Cs2MnS2 (Ibam): calculated and measured properties

### Volume
| source | value | notes |
|---|---|---|
| experiment | 33.54 Å³/atom | diffraction |
| PET-OMat-S (machine-learned potential) | 34.03 Å³/atom | calculated |
| revPBE | 35.54 Å³/atom | calculated |
| MACE-MPA-0 (machine-learned potential) | 34.16 Å³/atom | calculated |
| r2SCAN+rVV10 | 31.91 Å³/atom | calculated |
| PET-OMat-S+D3(BJ) (machine-learned potential) | 32.31 Å³/atom | calculated |
| r²SCAN | 32.91 Å³/atom | calculated |
| PBE | 33.97 Å³/atom | calculated |
| LDA | 30.04 Å³/atom | calculated |
| HSE06 | 33.49 Å³/atom | calculated |
| PBEsol | 31.69 Å³/atom | calculated |